{"formula": "zinc sulfide", "sg": "P3m1", "case": "biaxially strained by -1% in the (10-10) plane", "xc": "HSE06 hybrid DFT", "lowest zone-center optical phonon frequency (negative if imaginary) [cm^-1]": 33.15}
{"formula": "Zr6CO2", "sg": "P-31m", "xc": "PBEsol+U", "near-Fermi-level density of states (DOS, window half-width ≈ 0.2 eV) [states/eV per atom]": 0.925}
{"formula": "LiTl2AlCl6", "sg": "Fm-3m", "xc": "r2SCAN meta-GGA", "average volume per atom [Å³ per atom]": 23.3}
{"formula": "SrHg3F8", "sg": "Pm-3m", "xc": "r2SCAN meta-GGA", "enthalpy of formation [eV atom⁻¹]": -2.27}
{"formula": "Y2CuZnBi2O2", "sg": "P-4m2", "xc": "DFT (PBEsol)", "theoretical E_gap [eV]": 0.00}
{"formula": "K3ScV2O8", "sg": "P-3m1", "xc": "DFT (PBEsol)", "average volume per atom [Å³ per atom]": 15.1, "experimental value": "volume = 15.36 Å³/atom (293 K, diffraction)"}
{"formula": "MgZn3Se3Te", "sg": "P3m1", "xc": "HSE06 hybrid DFT", "average volume per atom [Å³ per atom]": 25.4}
{"formula": "Ca2SF2", "sg": "P-3m1", "case": "under +1.5% shear between [0001] and [1-100]", "xc": "r2SCAN+D4", "ε(0)": 8.6}
{"formula": "LuZrTi4Co6", "sg": "I4/mmm", "xc": "PET-OMat-S (machine-learned potential)", "elastic constant C44 [GPa]": 33.79, "VRH Poisson's ratio": 0.357, "longitudinal sound velocity v_l (polycrystalline) [km/s]": 5.096, "transverse wave speed c_T in a polycrystalline solid [km/s]": 2.405, "Debye temperature Θ_D from the average sound velocity [K]": 332.4}
{"formula": "BeCd3Te4", "sg": "I-42m", "xc": "r2SCAN meta-GGA", "average volume per atom [Å³ per atom]": 31.6}
{"formula": "LuSbO4", "sg": "I41/a", "xc": "MACE-MPA-0 (machine-learned potential)", "remark": "doubtful: the cell is unstable against strain in DFT", "elastic constant C11 [GPa]": 291.0, "elastic constant C12 [GPa]": 135.8, "elastic constant C13 [GPa]": 81.22, "elastic constant C33 [GPa]": 234.4, "elastic constant C44 [GPa]": 28.87}
{"formula": "Hf2ZrIn", "sg": "P4/mmm", "xc": "HSE06 hybrid DFT", "average volume per atom [Å³ per atom]": 22.7}
{"formula": "Zr3PdZn2", "sg": "P4/mmm", "xc": "HSE06 hybrid DFT", "remark": "doubtful: it includes the strain energy of another functional's geometry", "enthalpy of formation [eV atom⁻¹]": -0.39}
{"formula": "InScO2", "sg": "R-3m", "xc": "MACE-MPA-0 (machine-learned potential)", "lowest zone-center optical phonon frequency (negative if imaginary) [cm^-1]": 92.72}
{"formula": "Hf2RuPd", "sg": "Fm-3m", "xc": "r2SCAN meta-GGA", "remark": "doubtful: two programs disagree under PBEsol", "electron-phonon coupling constant λ": 0.674}
{"formula": "Pd5CdP", "sg": "P4/mmm", "xc": "HSEsol", "average volume per atom [Å³ per atom]": 15.0}
{"formula": "Ba2SrNa", "sg": "F-43m", "xc": "rMS-RPBEl", "near-Fermi-level density of states (DOS, window half-width ≈ 0.2 eV) [states/eV per atom]": 1.480}
{"formula": "BaSrCdB2O6", "sg": "Cm", "xc": "vdW-DF-C09", "remark": "doubtful", "hole effective mass m_h* harmonically averaged over directions [m0]": 1.454}
{"formula": "B2 NiMn", "case": "+4.5% [001] uniaxial strain", "xc": "BLYP", "net magnetization [μ_B/atom]": 2.20}
{"formula": "Mg2Sn3S3Se2", "sg": "R-3m", "xc": "r2SCAN meta-GGA", "remark": "without LO-TO splitting", "maximum zone-center phonon frequency (no LO-TO splitting) [cm^-1]": 301}
{"formula": "Al2PBi", "sg": "I-42d", "case": "+3% uniaxial strain along [001], other dimensions held", "xc": "HSE06 hybrid DFT", "theoretical lowest direct bandgap [eV]": 1.667}
{"formula": "Cd9InSb2", "sg": "P-3m1", "xc": "r2SCAN meta-GGA", "lowest zone-center optical phonon frequency (negative if imaginary) [cm^-1]": -35.11}
{"formula": "Sc6Al2CN", "sg": "Fm-3m", "case": "+2.4% [111] uniaxial strain", "xc": "DFT (PBEsol)", "phonon-limited in-plane resistivity ρ_ab at 300 K [micro-ohm cm]": 22.95, "c-axis ρ_e-ph at 300 K [micro-ohm cm]": 22.83, "electron-phonon coupling constant λ": 0.107, "mean free path of electrons at 300 K [nm]": 13.88}
{"formula": "HfZr2MoN4", "sg": "Pmmm", "xc": "DFT (PBEsol)", "density ρ [g/cm3]": 9.490, "nearest-neighbor distance averaged over all atoms [angstrom]": 2.217, "unit cell dimension a [angstrom]": 3.154, "length of lattice vector b [angstrom]": 4.494, "unit-cell parameter c [angstrom]": 6.333, "average distance from the Mo site to its 6 nearest neighbors [angstrom]": 2.250}
{"formula": "La2AuSi3", "sg": "P-6m2", "xc": "PET-OMat-S (machine-learned potential)", "lowest zone-center optical phonon frequency (negative if imaginary) [cm^-1]": 76.74}
{"formula": "Zr2PdGa", "sg": "P4/mmm", "xc": "DFT (PBEsol)", "near-Fermi-level density of states (DOS, window half-width ≈ 0.2 eV) [states/eV per atom]": 0.685, "Voigt–Reuss–Hill shear modulus [GPa]": 49.55, "Hill-averaged Young's modulus [GPa]": 132.0, "elastic constant C11 [GPa]": 167.3, "elastic constant C12 [GPa]": 93.87, "elastic constant C13 [GPa]": 118.3}
{"formula": "Hg3ZnS4", "sg": "R3m", "xc": "DFT (PBEsol)", "average volume per atom [Å³ per atom]": 23.7}
{"formula": "Fe2Ni3Pd", "sg": "P4/mmm", "xc": "r2SCAN meta-GGA", "average volume per atom [Å³ per atom]": 11.8}
{"formula": "AsN2F5", "sg": "Immm", "xc": "r2SCAN+D3(BJ)", "density ρ [g/cm3]": 2.626, "nearest-neighbor distance averaged over all atoms [angstrom]": 1.568, "unit cell dimension a [angstrom]": 3.779, "length of lattice vector b [angstrom]": 7.821, "unit-cell parameter c [angstrom]": 8.468, "average distance from the As site to its 6 nearest neighbors [angstrom]": 1.759}
{"formula": "Ag2HfZn3", "sg": "P4/mmm", "xc": "r2SCAN meta-GGA", "near-Fermi-level density of states (DOS, window half-width ≈ 0.2 eV) [states/eV per atom]": 0.384, "intraband plasma frequency ω_p (isotropic average) [eV]": 5.629, "ħω_p,ab [eV]": 6.215, "ω_p ∥ c [eV]": 4.217, "ρ × λ (directional average) [10⁻¹⁶ Ω m²]": 12.10, "(ρλ)_ab [10⁻¹⁶ Ω m²]": 9.646}
{"formula": "BaSnF4", "sg": "Amm2", "xc": "r2SCAN meta-GGA", "average volume per atom [Å³ per atom]": 19.1}
{"formula": "SrClBr", "sg": "R-3m", "xc": "r2SCAN meta-GGA", "lowest zone-center optical phonon frequency (negative if imaginary) [cm^-1]": 60.60, "one-third of the trace of the high-frequency dielectric tensor": 2.931, "directionally averaged long-wavelength refractive index": 1.712, "optical birefringence (extraordinary minus ordinary)": 0.000}